Calculated properties

(10-10)-oriented WZ indium phosphide surface, 7.2 Å thick film; HSE; calculated E_gap 1.9 eV; vs experiment: InP (P63mc): band gap = 1.42 eV (nanostructure, 300 K, photoluminescence)
SrHfTe6 [Amm2], 2D sheet, layer count 1; r²SCAN+D3(BJ)-ATM; calculated E_gap 0.0 eV